Simulation summary

When tetragonal Sc2AlN3 (I-4m2) is calculated with DFT-PBEsol, the hole eff. mass (directional harmonic avg.) is 4.279 m_0.
When tetragonal PtCoNi6 (P4/mmm) is calculated with LAK (remark: doubtful: it includes the strain energy of another functional's geometry), the formation energy from the elements is -0.02 eV per atom.
When CoVO4 (Cmmm) is calculated with LAK, the DOS near E_F (about ±0.2 eV) is 0.298 states/eV per atom.
We ran GLLB-SC on cubic In3GaP4 (P-43m) and found that its hole eff. mass (directional harmonic avg.) is 0.208 m_0.
When monoclinic Hg4SSe3 (Cm) is calculated with MACE-MPA-0 (machine-learned potential), the volume per atom is 30.1 Å3/atom.
When tetragonal GeSb2Te4 (I-4m2) (under 0.5 GPa) is calculated with DFT (LDA), the volume per atom is 29.9 Å3/atom.
When MnCo (P-6m2) is calculated with PET-MAD-S 1.6 (machine-learned potential), the volume per atom is 10.2 Å3/atom.
When tetragonal MoWO6 (P4mm) (-3.6% strain along [110], no Poisson relaxation) is calculated with HSE06@PBE (remark: doubtful: the cells may differ in a second way, such as a distortion that only some of them made, so their differences needn't come from the stated change), the calculated min. direct gap is 1.332 eV.
We ran PBE0 on rock-salt CsF (Fm-3m) and found that its calculated energy band gap is 7.98 eV. Experimentally, it has a band gap of 10.0 eV.
When CsMnI3 (P63/mmc) is calculated with DFT-r2SCAN, the lattice constant a is 8.283 Å, the unit-cell parameter c is 6.946 Å, the density is 4.575 g/cm^3, the average nearest-neighbor distance ⟨d_NN⟩ is 3.155 Å, the d_min(Cs–first shell) is 4.142 Å and the largest Cs–ligand distance in the first coordination shell is 4.250 Å. Experimentally, it has a = 8.18, c = 6.95 Å (single crystal, X-ray diffraction).
When Co3HgC (Pm-3m) is calculated with MACE-MPA-0 (machine-learned potential), the formation energy from the elements is 0.23 eV per atom.
We ran DFT-PBE on monoclinic FeCoB2 (P21/m) (+1.5% uniaxial deformation along [001]) and found that its calculated energy band gap is 0.00 eV.
When a sheet of GeSe (+0.75% biaxial strain in its plane) is calculated with r²SCAN+rVV10, the hole eff. mass (directional harmonic avg.) is 0.198 m_0.
We ran PBE+U on monoclinic BiMnMoO6 (C2) and found that its largest atomic spin magnetic moment is 3.930 μ_B.
We ran DFT (LDA) on Ge2SSe (Pmn21) (+0.8% biaxial strain in the (010) plane) and found that its calculated energy band gap is 0.91 eV. Experiment gives unstrained Ge2SSe (alloy, Pnma) a band gap of 1.28 eV (optical absorption).
We ran SevenNet-l3i5+D3(BJ) (machine-learned potential) on monoclinic LiPS3 (C2/m) (+2% uniaxial deformation along [010]) and found that its strain energy is 0.683 meV per atom and its uniaxial stress (+ tensile, − compressive) is 0.555 GPa.
When tetragonal TiVC2 (P4/mmm) (constrained to the TiNbC2 lattice) is calculated with AM05, the DOS near E_F (about ±0.2 eV) is 0.510 states/eV per atom and the ⟨v_F⟩ is 3.758 10⁵ m/s.
We ran DFT-PBEsol on monoclinic In2GaAlO6 (Cm) (+4.5% [001]/[010] shear strain) (remark: doubtful) and found that its hole eff. mass (directional harmonic avg.) is 1.905 m_0.
When TiNbGe2 (Cmmm) (-1.5% biaxial strain in the (001) plane, other dimensions held) is calculated with DFT-r2SCAN, the calculated energy band gap is 0.00 eV.
When BaSrZr2O6 (P4/mmm) is calculated with PBE0, the calculated min. direct gap is 5.843 eV.
When Ru5Ir (P-6m2) (+0.8% uniaxial strain along [1-100]) is calculated with DFT-PBEsol, the volume per atom is 13.5 Å3/atom.
We ran DFT-PBE on tetragonal Cs2AgBiSb2 (P-4m2) and found that its DOS near E_F (about ±0.2 eV) is 0.192 states/eV per atom.
When trigonal Si3C2Ge (P3m1) is calculated with MACE-MPA-0 (machine-learned potential), the formation energy from the elements is 0.04 eV per atom.
When wurtzite CdS is calculated with DFT (LDA), the calculated min. direct gap is 0.935 eV. In experiments on CdS (P63mc), the band gap is 2.53 eV (298 K).